Calculated properties

| Compound | Symmetry | Theory | Bulk modulus B$_0$ [GPa] | experiment |
|---|---|---|---|---|
| α-Y | - | r2SCAN0 | 45 | bulk modulus 40 GPa (hcp, equation of state fit) |
| SrIn$_2$As$_2$ | P6$_3$/mmc | PET-OMAD, Reuss's bound at 300 K, on a structure that the potential relaxed and DFT didn't | 43 | - |
| famatinite-type Cu$_3$SbSe$_4$ | - | HSE06+D3 | 71 | - |
| normal spinel MgAl$_2$O$_4$ | - | r2SCAN | 204 | bulk modulus 197 GPa (spinel) |
| beta1-Ni$_3$Si | - | PBE0 | 238 | - |
| GdFeO3 | Pnma | r2SCAN, under hydrostatic pressure | 191 | bulk modulus 182.9 GPa (orthorhombic perovskite, single crystal, high-pressure single-crystal X-ray diffraction) |
| LiCrGe2O6 | P21/c | AM05 | 101 | - |
| C15 TaV$_2$ | Fd$\bar{3}$m | rVV10 | 199 | bulk modulus 200 GPa (C15, at low temperatures) |
| skutterudite LaRu$_4$P$_{12}$ | - | rev-vdW-DF2 | 166 | bulk modulus 172 GPa (filled skutterudite) |
| GaAs | - | PBE0 | 74 | bulk modulus 75.5 GPa |
| brownmillerite Sr$_2$Co$_2$O$_5$ | Ima2 | r2SCAN+D4 | 110 | - |
| PbF2 | Fm-3m | r2SCANh | 78 | bulk modulus 63 GPa (cubic, 296 K, adiabatic) |
| C15 ZrMo$_2$ | - | r2SCAN0 | 212 | bulk modulus 200.4 GPa (longitudinal and transverse sound velocities) |
| C15 CaAl$_2$ | Fd$\bar{3}$m | r2SCAN+D4 | 62 | bulk modulus 47 GPa |
| Cs2AgBiCl6 double perovskite | Fm-3m | optB88-vdW | 30 | - |
| Ti$_2$InC | P6$_3$/mmc | BEEF-vdW | 125 | bulk modulus 148 GPa (211 MAX phase, hexagonal, powder, 300 K, high-pressure synchrotron XRD in DAC) |